DFT-r2SCAN gives MnSmCsSe3 (Cmcm) a highest zone-centre vibrational wavenumber excluding the longitudinal-optical (LO) shift of 252 cm-1, a strength of the most intense infrared absorption line normalised to the summed strength of all lines of 30 %, an I_IR of the most intense line of 305 km/mol per formula unit, a total IR intensity per unit volume of 5.29 km/mol per Å³ and a frequency of the most intense IR-active mode of 122 cm-1. isotropic Eliashberg theory in r2SCAN gives NbTaB3 (Cmcm) a T_c obtained from the isotropic Eliashberg equations with the r²SCAN functional of 1.2 K. DFT-r2SCAN gives Ga2SiTe (I-42d) a density of 4.75 g/cc, an energy above the convex hull of competing phases of 25 meV per atom and a cohesive energy E_c of 3.35 eV/atom. r2SCAN+rVV10 predicts that the (011) surface of TlSn2Se3 (Immm) has a surface energy of 0.3 J/m2. DFT-r2SCAN gives Ga4Co (R-3m) a B_0 of 78 GPa. HSEsol predicts that MgCdO2 (R-3m) has a volume per atom of 11 Å3/atom. DFT-r2SCAN predicts that YAu8Al4 (I4/mmm) has a volume per atom of 18 Å3/atom. r2SCAN+U gives GdTiSbO6 (P312) (remark: the magnetic order is undecided) a maximum local magnetic moment of 6.88 Bohr magnetons, a magnetic polarization J of 0.71 T and a min(E_non-FM) − E_FM of 0.0 meV per magnetic atom. r2SCAN+rVV10 predicts that MnP-type PdGe (Pnma) has a total magnetic moment per atom of 0.0 Bohr magnetons per atom. r2SCAN, with independent particles predicts that NaTi2O4 (Pnma) has an extinction coefficient κ of the film at a wavelength of 193 nm of 0.78, a thin-film refractive index (n) at λ = 193 nm of 2.16 and a thickness giving an optical density (OD) of 3 at a wavelength of 193 nm of 134 nm. DFT-r2SCAN predicts that GaCu2Te3 (Cc) has a B_0 of 57 GPa. DFT-r2SCAN gives GaHf3C2 (P63/mmc) an RMS Fermi velocity v_F,rms of 6.69 10⁵ m/s, a plasma frequency ω_p along a of 4.59 eV, an unscreened plasma frequency along b of 4.59 eV and a c-axis plasma frequency of 1.89 eV. the Bethe-Salpeter equation (on r2SCAN's bands) gives HgNaCl3 (Pnma) a BSE-calculated electron–hole binding energy of the lowest-lying spin-singlet exciton of 1.267 eV, an energy of the lowest singlet exciton relative to the lowest triplet of 345.2 meV, an oscillator strength f of the lowest-energy bright exciton, maximized over light polarization of 0.7 per nm³, a total oscillator strength per unit volume of the lowest-energy bright exciton of 0.23 per nm³, an energy of the first non-dark singlet exciton relative to the lowest singlet of 10 meV and a splitting between the lowest singlet and the lowest bright exciton of 10 meV. DFT-r2SCAN predicts that BiCa6O8 (Fm-3m) has a density of 4.30 g/cc, an energy above the convex hull of competing phases of 51 meV per atom, a cohesive energy E_c of 5.26 eV/atom and a DOS(E_F) of 0.23 per eV per atom. DFT-r2SCAN gives ZnGa2GeN4 (I-42m) a modulus of elasticity in shear of 108 GPa and a modulus of elasticity of 273 GPa. strained cells' stresses (r2SCAN+rVV10) gives β-GaNaO2 a P-wave modulus M as provided to AMSET of 127 GPa. the Bethe-Salpeter equation (on r2SCAN's bands) predicts that KSbP2S6 (P21) (gap: HSE06) has a BSE-calculated electron–hole binding energy of the lowest-lying spin-singlet exciton of 0.372 eV, an energy of the first non-dark singlet exciton relative to the lowest singlet of 0.000 meV and an energy of the lowest singlet exciton relative to the lowest triplet of 132.3 meV. r2SCAN with spin-orbit coupling, by independent particles and with the shift to G0W0's gap predicts that ordered AlTe0.5Se0.5 (R3m) (gap: G0W0, wavelength: 589, thickness: 500) has a spread of the absorption onset energy E_onset between polarisations (with SOC) of 0.82 eV, an α at 589 nm with spin–orbit interaction of 0 per μm, a maximum theoretical photovoltaic efficiency of a 500 nm thick absorber layer including spin-orbit coupling of 6.1 % and an electronic part of the relative permittivity at the IPA level with spin-orbit effects of 6.43. DFT-HSE06 gives Ag2CdGeS4 (Pna21) a total magnetic moment per atom of 0.0 Bohr magnetons per atom. Boltzmann equation in r2SCAN predicts that CdAg2SiTe4 (I-42m) (temperature: 300) has a BTE-calculated mean phonon thermal conductivity κ_ph at 300 K using the r²SCAN functional of 0.96 W/(m K), a r2SCAN BTE phonon thermal conductivity κ_ph in the direction of poorest heat conduction at 300 K of 0.87 W/(m K), a κ_L,max/κ_L,min at 300 K (r2SCAN, BTE) of 1.15, a mean fractional phonon linewidth at T = 300 K from r²SCAN Boltzmann transport calculations of 5.00 % and a fractional contribution of intermode tunnelling to κ_ph at T = 300 K from the phonon Boltzmann equation in r2SCAN of 9.83 %. G₀W₀@r2SCAN gives LuOs2Al10 (Cmcm) a hot-electron lifetime at 2 eV (G0W0) of 13.3 fs, an inelastic mean free path of electrons at 2 eV from one-shot GW of 4.3 nm, an inelastic mean free path of electrons at 5 eV from one-shot GW of 0.9 nm, a G0W0 quasiparticle lifetime of holes 2 eV below the Fermi level of 9.3 fs and a G0W0 hole inelastic mean free path at 2 eV of 2.74 nm. derived from AMSET without the carriers' screening of phonons (r2SCAN's bands fitted to HSE06's, with spin-orbit coupling), and from the phonons' Boltzmann equation (r2SCAN+rVV10) predicts that chalcopyrite GaLiTe2 (I-42d) has a ZT_max (n-type, T = 900 K, κ_ph scaled from 300 K) of 0.67. Measurements on Cs3B3Se10 (P-1) find a volume of 28.71 Å³/atom (diffraction). r2SCAN+rVV10 predicts that Cs3B3Se10 (P-1) has a volume per atom of 28 Å3/atom. DFT-r2SCAN predicts that the (411) surface plane of Ir8Mn (I4/mmm) has a surface energy of 2.8 J/m2. isotropic Eliashberg theory in r2SCAN predicts that CuRh5Mg6 (Immm) has an isotropic Eliashberg T_c (r2SCAN, SOC-corrected where applicable) of 0.0 K. DFT-r2SCAN gives Au6YSi2 (P4/mmm) an intrinsic coherence length ξ_0 from r²SCAN of 864 nm, a clean-limit London penetration depth (r2SCAN) of 47 nm, an electron–phonon coupling constant times mean square phonon energy in r2SCAN of 115 meV² and a r2SCAN logarithmically averaged phonon energy ħω_log of 7.7 meV. DFT-r2SCAN gives the (102) surface of MgAl2SiN4 (I-42m) a surface energy of 2.4 J/m2. r2SCAN with the gap of HSE06, with independent particles gives orthorhombic CrTmO3 an extinction coefficient κ of the film at a wavelength of 193 nm of 0.34 and a thin-film refractive index (n) at λ = 193 nm of 2.51. phonons at Γ and the response to a field (r2SCAN+rVV10) predicts that BeCdSe2 (Pna21) has a low-frequency dielectric constant used as input to AMSET of 9.2 and an effective polar-mode energy E_po of 30 meV. DFT-r2SCAN predicts that MgSc3C (Pm-3m) has a density of 2.91 g/cc, an energy above the convex hull of competing phases of -28 meV per atom, a cohesive energy E_c of 4.67 eV/atom and a DOS(E_F) of 0.47 per eV per atom. r2SCAN+rVV10 gives the (10-10) surface plane of GaTi4C2 (P63/mmc) a surface energy of 2.5 J/m2. DFT-r2SCAN gives Ti5H (Cmmm) a total magnetic moment per atom of 0.0 Bohr magnetons per atom.